Task: estimate the GGA-PBE result for Ta2Ni2SiP in Pmc2_1, orthorhombic.
Answer: formation energy -0.7 eV per atom

Q: What does r²SCAN give for Co3Ni2Be4P in P4mm?
A: The formation energy is -0.4 eV per atom.

Q: What does r²SCAN give for HfPd2Zn in Fm-3m, cubic?
A: The formation energy is -0.7 eV per atom.

Task: estimate the r²SCAN result for InGaIr2S6 in Fdd2, orthorhombic.
Answer: formation energy -0.6 eV per atom

In the lab, BiSeI (Pnma) shows a formation enthalpy of -102.7 kJ/mol (powder, 298 K, EMF of concentration cells).
Q: What does r²SCAN+D4 give for BiSeI in Pnma, orthorhombic?
A: The formation energy is -0.5 eV per atom.

Q: What does r²SCANh give for AgAl3S5 in P1, triclinic?
A: The formation energy is -1.1 eV per atom.

Measurements on Na2S (cubic, Fm-3m) find a formation enthalpy of -372 kJ/mol (298 K).
Task: estimate the r²SCAN result for Na2S in P2_1/m, monoclinic.
Answer: formation energy -1.2 eV per atom

Task: estimate the r²SCAN result for BaNi2(PO4)2 in R-3, rhombohedral.
Answer: formation energy -2.4 eV per atom

Q: What does r²SCAN give for TiVAlN in P-3m1, trigonal?
A: The formation energy is -1.1 eV per atom.

Task: estimate the r²SCAN result for TlAgSr2O4 in Cmmm, orthorhombic.
Answer: formation energy -1.8 eV per atom

Task: estimate the r²SCAN result for Fe3NiSi4 in R3, rhombohedral.
Answer: formation energy -0.3 eV per atom

Q: What does r²SCAN give for CaZn2Sn2 in I4/mmm?
A: The formation energy is -0.3 eV per atom.

Task: estimate the r²SCAN+U result for Co3Mn7O16 in Pm, monoclinic.
Answer: formation energy -1.8 eV per atom

Q: What does r²SCAN give for Ti5Mn3N in P4/mmm, tetragonal?
A: The formation energy is -0.6 eV per atom.

When TeO2 (P41212) is measured, the formation enthalpy is -322.6 kJ/mol, or -1.115 eV/atom (298 K).
Q: What does r²SCAN+rVV10 give for TeO2 in Fdd2, orthorhombic?
A: The formation energy is -1.1 eV per atom.

Q: What does r²SCAN give for YbCoC2 in Amm2?
A: The formation energy is -0.3 eV per atom.

Q: What does r²SCAN+rVV10 give for Th(SeO3)2 in C2/c, monoclinic?
A: The formation energy is -2.0 eV per atom.

Q: What does GGA-PBE give for SiB5C in C2/m, monoclinic?
A: The formation energy is 0.0 eV per atom.

Task: estimate the r²SCAN+U result for KMn2O4 in Pm, monoclinic.
Answer: formation energy -2.0 eV per atom

Q: What does r²SCAN give for Li5Ni2Cu13 in R-3m?
A: The formation energy is 0.0 eV per atom.

Q: What does r²SCAN+rVV10 give for MgGa2Te4 in R-3m, rhombohedral?
A: The formation energy is -0.5 eV per atom.

Q: What does r²SCAN+U give for Ni6MnO8 in Cm, monoclinic?
A: The formation energy is -1.3 eV per atom.

Q: What does r²SCAN+rVV10 give for CsP5 in Imm2, orthorhombic (spin-unpolarized)?
A: The formation energy is -0.2 eV per atom.

Task: estimate the r²SCAN result for LuYS3 in Pnma, orthorhombic.
Answer: formation energy -2.3 eV per atom

Q: What does r²SCAN give for LiVI3 in R3c, rhombohedral?
A: The formation energy is -1.0 eV per atom.

Q: What does r²SCAN give for scheelite-type KRuO4?
A: The formation energy is -1.2 eV per atom.

Task: estimate the r²SCAN+rVV10 result for TlCdIBr2 in I4/mcm.
Answer: formation energy -0.9 eV per atom

Task: estimate the r²SCANh result for CaMn2Sb2 in P4_2mc, tetragonal.
Answer: formation energy -0.7 eV per atom

Q: What does r²SCAN give for Ti6Ni8Be15 in Fm-3m, cubic?
A: The formation energy is -0.4 eV per atom.

Task: estimate the r²SCAN result for Ag2ReF6 in P-31m, trigonal.
Answer: formation energy -1.8 eV per atom

Task: estimate the r²SCAN+rVV10 result for CaAgI3 in R-3m, rhombohedral.
Answer: formation energy -1.2 eV per atom

Task: estimate the r²SCANh result for Ba2LuBiO6 in Fm-3m.
Answer: formation energy -2.7 eV per atom